Computed values

[DFT (PBEsol)] Cd2Zn2Se3Te (Pm), I substituting for Se (site 5 of 6), 1 in 12: calculated maximum bandgap in the neighbourhood of the Fermi energy = 0.506 eV, calculated energy gap between occupied and unoccupied states = 0.000 eV
[v2-sregTM] AlGaInP3 (Cc), (010) surface, film thickness 17.8 Å: ionization potential = 5.5 eV
[LAK] CsCl-type MgPd (Pm-3m): average volume per atom = 16 A^3/atom [experimental value: volume 15.78 Å³/atom (diffraction)]
[HSE12] pyrite PdSe2, (010) surface, film thickness 9.0 Å (remark: doubtful: the k-mesh, or the interpolation on it, may be too coarse): workfunction = 5.0 eV [experimental value: PdSe2 (puckered pentagonal layered, Pbca): work function 4.88 eV (film, 20 layers, Kelvin probe force microscopy)]
[AM05] orthorhombic CuSrO2: electronic DOS in a window of about ±0.4 eV centered on the Fermi energy = 0.182 states/eV per atom
[r2SCAN meta-GGA] Ru2Ba3O8 (R-3m): spin polarization P close to the Fermi level = -88.92 %, largest on-site spin moment = 0.573 Bohr magnetons
[PET-OMat-S (machine-learned potential)] CdPb2Se2Te (P-3m1), v_Pb^× center, vs. pure elements, 24 atoms/cell: ΔE_f = 1.8 eV
[r2SCAN+rVV10] Y2OS2 (P2_1/c), (001) surface, film thickness 6.7 Å: ionization potential = 6.2 eV
[HSE06 hybrid DFT] SnCdPbTe3 (Imm2), (100) surface, film thickness 6.6 Å: workfunction = 4.5 eV
[r2SCAN meta-GGA] MnMgO2 (P2_1/m): largest on-site spin moment = 4.462 Bohr magnetons
[HSE06 hybrid DFT] anticotunnite Li2S, (010) surface, film thickness 5.6 Å: γ_surf = 0.6 J m⁻²
[HSE06 hybrid DFT] Zr5Sb3S (P-31m), v_Zr^× center (17-fold site), supercell of 54 atoms: electronic DOS in a window of about ±0.4 eV centered on the Fermi energy = 0.453 states/eV per atom